DFT results

Task: estimate the HSE06 result for $\mathrm{Ti_{Hf}}$ in tetragonal intermetallic Hf$_2$Ga$_2$Al in P4/mbm, #127 (1 in every 16 substituted).
Answer: substitution energy 0.37 eV

Q: What does PBEsol+DMFT give for tetragonal Y$_3$Fe$_2$B$_2$N$_3$ (100) in I4/mmm, #139 (d$_{slab}$ = 3.4 Å)?
A: The highest long-lived on-site d-electron moment in the paramagnetic (PM) phase is 1.812 Bohr magnetons and the largest equal-time local magnetic moment of any d shell is 2.346 Bohr magnetons.

Q: What does vdW-DF2 give for $\mathrm{Cd_{Si}}$ in stishovite (silicon(IV) oxide) in P4$_2$/mnm, #136 (1 in every 16 substituted)?
A: The computed maximum bandgap in the neighbourhood of the Fermi energy is 4.108 eV and the computed energy gap between occupied and unoccupied states is 0.000 eV.
When undoped SiO2 (P42/mnm) is measured, the optical gap is 8.75 eV (single crystal, 290 K, optical absorption threshold).

Q: What does MACE-MPA-0 (machine-learned potential) give for Al substituting for Zn in Zn3N2 in Ia-3 (1 in 24)?
A: The substitution energy is -2.13 eV.

Q: What does HSE06 give for $\mathrm{N_{O}}$ (site 4 of 4) in rhombohedral magnesium titanium oxide MgTi$_2$O$_4$ in R3m, #160 (1 in every 16 substituted) (remark: doubtful: the cells may differ in a second way, such as a distortion that only some of them made, so their differences needn't come from the stated change)?
A: The substitution energy is 2.00 eV.

Q: What does r²SCAN+D3(BJ)-ATM give for neutral $\mathrm{Se_{Te}}$ (site 1 of 2) in monoclinic Pt$_3$SSe$_3$Te$_2$ in Cm, #8 (cell size N$_{atoms}$ = 27)?
A: The density of states N(E) averaged over approximately E$_F$ ± 0.4 eV is 0.216 states/eV per atom.

Q: What does HSE06 give for $\mathrm{Tl_{Al}}$ in cubic tantalum aluminum carbide Ta$_3$Al$_2$C in P4$_1$32, #213 (1 in every 16 substituted)?
A: The computed energy gap between occupied and unoccupied states is 0.000 eV.

Task: estimate the HSE06 result for $\mathrm{Sc_{Y}}$ (site 1 of 2) in tetragonal intermetallic LaY$_4$In$_5$ in P4/mmm, #123 (1 in every 16 substituted).
Answer: density of states N(E) averaged over approximately E$_F$ ± 0.4 eV 0.450 states/eV per atom